Computed values

SevenNet-0 (machine-learned potential) run on NbTaV2O8 (C222) finished: arithmetic mean of the Voigt and Reuss shear moduli = 41.17 GPa, VRH Young's modulus = 113.2 GPa, Poisson's ratio (Voigt–Reuss–Hill average) = 0.375, longitudinal sound velocity vl (polycrystalline) = 6.170 km s⁻¹, S-wave velocity of the polycrystalline material = 2.760 km s⁻¹, Debye temperature from elastic constants = 395.3 K
HSE run on ordered ZnSe0.4Te0.6 (I-4m2) finished: calculated lowest direct bandgap = 1.855 eV
GGA-PBEsol run on ordered Hf0.5Ti0.5Se2 (Cmmm) finished: DOS within ~0.2 eV of EF = 0.151 states/eV per atom
r²SCAN run on VW2Ti3N6 (Amm2) finished: cell volume per atom = 9.6 Å³ per atom
PBE0@PBE run on tetragonal potassium hexabromostannate(IV), (001) plane strained biaxially by +1.2% finished: calculated bandgap energy = 3.31 eV
AM05 run on NiRhRu2 (Pmmm) finished: calculated bandgap energy = 0.00 eV
GGA-PBEsol run on Ga2Fe3Mo3 (R-3m) finished: lattice constant a = 4.190 Å, lattice parameter c = 20.53 Å, mass density = 9.493 g/cm³, average nearest-neighbor distance = 2.493 Å
PW91 run on MoAg (Pm-3m) (remark: doubtful: it includes the strain energy of another functional's geometry) finished: E − E(P21/m) = 562.5 meV per atom
GGA-PBEsol run on roquesite (copper indium disulfide) finished: cell volume per atom = 20.8 Å³ per atom; vs measured: volume = 21.22 Å³/atom (diffraction)
HSE run on bismuth monophosphide (BiP) (R3m) finished: calculated lowest direct bandgap = 0.442 eV
GGA-PBEsol run on CoAuSn2 (P-3m1) finished: DOS within ~0.2 eV of EF = 0.554 states/eV per atom, average band velocity magnitude at EF = 6.164 10⁵ m/s
PBE+U run on Cr3Na2SbO8 (R-3m) finished: ΔEf = -2.21 eV per atom